Computed values

Crystal; Space group; System; Method; Remark; Result; measured
In₂NiSn; P3m1, no. 156; P = 8 GPa; DFT (r2SCAN); -; DOS near E_F (about ±0.2 eV) 0.470 states/eV per atom; -
Ti; P6/mmm; -; PW91; -; "DOS near E_F (about ±0.2 eV) 0.976 states/eV per atom; mean carrier speed at the Fermi energy 2.171 10⁵ m/s; arithmetic mean of the Voigt and Reuss shear moduli 62.93 GPa; Hill Young's modulus E_H 160.6 GPa; C11 206.8 GPa; C12 89.50 GPa"; shear modulus = 60 GPa (polycrystal, resonant ultrasound), Young's modulus = 152 GPa (polycrystal, resonant ultrasound), C11 = 178.9 GPa (300 K, measured polycrystal stiffness), C12 = 90.2 GPa (300 K, measured polycrystal stiffness)
LiNiAl₂; Fm3̄m, no. 225; P = 4 GPa; DFT (LDA); -; "DOS near E_F (about ±0.2 eV) 0.238 states/eV per atom; mean carrier speed at the Fermi energy 9.455 10⁵ m/s"; -
Hf₂Ti₂C₃N; R3m, no. 160; -; DFT (PBE); -; DOS near E_F (about ±0.2 eV) 0.185 states/eV per atom; -
MgHgBi; F4̄3m, no. 216; -; DFT (PBE); -; DOS near E_F (about ±0.2 eV) 0.594 states/eV per atom; -
Fe₂Co₃Ni₃; R3̄m, no. 166; -; WC; -; "DOS near E_F (about ±0.2 eV) 1.405 states/eV per atom; electron spin polarization in an energy window around E_F -75.91 %; maximum site-projected spin moment 2.624 μ_B"; -
BaPd₂PSb; P4mm, no. 99; in the BaPd₂PAs lattice; DFT (PBE); -; DOS near E_F (about ±0.2 eV) 0.378 states/eV per atom; -
Co₃NiSi₄; R3, no. 146; -; DFT (LDA); -; DOS near E_F (about ±0.2 eV) 0.386 states/eV per atom; -
MoP; P6̄m2, no. 187; biaxially strained by -2% in the (0001) plane; DFT (r2SCAN); -; "DOS near E_F (about ±0.2 eV) 0.329 states/eV per atom; mean carrier speed at the Fermi energy 7.099 10⁵ m/s"; -
AgCuF₂; P4/mmm, no. 123; -; PBE+D3(BJ); doubtful; DOS near E_F (about ±0.2 eV) 0.416 states/eV per atom; -
TiBiRu₂O₆; R3, no. 146; biaxially strained by +2% in the (112̄0) plane; vdW-DF-cx; -; "DOS near E_F (about ±0.2 eV) 0.524 states/eV per atom; electron spin polarization in an energy window around E_F -46.70 %; maximum site-projected spin moment 0.424 μ_B"; -
FeTaS₄; P6̄m2, no. 187; -; WC; -; "DOS near E_F (about ±0.2 eV) 0.642 states/eV per atom; electron spin polarization in an energy window around E_F -16.33 %; maximum site-projected spin moment 1.495 μ_B"; -
Pb₂RuTaO₆; P4/mmm, no. 123; +2% strain along the [001] axis, no transverse cell relaxation; DFT (LDA); -; "DOS near E_F (about ±0.2 eV) 0.353 states/eV per atom; electron spin polarization in an energy window around E_F -24.27 %; maximum site-projected spin moment 0.599 μ_B"; -
ordered Hf₀.₂Ti₀.₈N; Immm, no. 71; P = 8 GPa; LAK; -; DOS near E_F (about ±0.2 eV) 0.384 states/eV per atom; -
CrBr₂; P3̄m1, no. 164; -; rev-vdW-DF2; -; "DOS near E_F (about ±0.2 eV) 1.245 states/eV per atom; mean carrier speed at the Fermi energy 1.394 10⁵ m/s; electron spin polarization in an energy window around E_F 100 %; maximum site-projected spin moment 3.656 μ_B"; -
Ti₃MoSi₃Ge; Pmm2, no. 25; biaxially strained by +0.8% in the (100) plane; DFT (r2SCAN); -; "DOS near E_F (about ±0.2 eV) 0.510 states/eV per atom; strain-induced change in total energy 1.235 meV atom⁻¹; average in-plane stress (σ_xx + σ_yy)/2 (tensile > 0) 1.687 GPa"; -
BaGeCO; P3m1, no. 156; -; r2SCAN+rVV10; -; "DOS near E_F (about ±0.2 eV) 0.861 states/eV per atom; mean carrier speed at the Fermi energy 2.386 10⁵ m/s"; -
ZrNbCSi; R3m, no. 160; -; rSCAN; -; "DOS near E_F (about ±0.2 eV) 0.688 states/eV per atom; mean carrier speed at the Fermi energy 3.500 10⁵ m/s"; -
LaC6; Pm-3m; -; DFT (r2SCAN); -; DOS near E_F (about ±0.2 eV) 0.341 states/eV per atom; -
MnAuP; P6̄2m, no. 189; in the MnNiP lattice; DFT (PBEsol); -; "DOS near E_F (about ±0.2 eV) 0.460 states/eV per atom; electron spin polarization in an energy window around E_F -62.13 %; maximum site-projected spin moment 1.335 μ_B"; -
Mo; Im-3m; -; DFT (LDA); -; "DOS near E_F (about ±0.2 eV) 0.621 states/eV per atom; mean carrier speed at the Fermi energy 8.072 10⁵ m/s; arithmetic mean of the Voigt and Reuss shear moduli 129.8 GPa; Hill Young's modulus E_H 340.1 GPa; C11 513.2 GPa; C12 189.4 GPa"; shear modulus = 117 GPa (297 K), Young's modulus = 330 GPa (bcc), C11 = 463.7 GPa (single crystal, 273 K), C12 = 176 GPa (bcc)
Pt; -; -; MS2; -; "DOS near E_F (about ±0.2 eV) 1.714 states/eV per atom; mean carrier speed at the Fermi energy 4.413 10⁵ m/s"; -
HgPbSTe; R3m, no. 160; in the CdPbSTe lattice; DFT (PBEsol); -; "DOS near E_F (about ±0.2 eV) 0.272 states/eV per atom; mean carrier speed at the Fermi energy 5.067 10⁵ m/s"; -
ordered Hf₀.₅Zr₀.₅SeTe; P2/m, no. 10; uniaxially strained by +1.2% along [001]; DFT (LDA); -; DOS near E_F (about ±0.2 eV) 0.150 states/eV per atom; -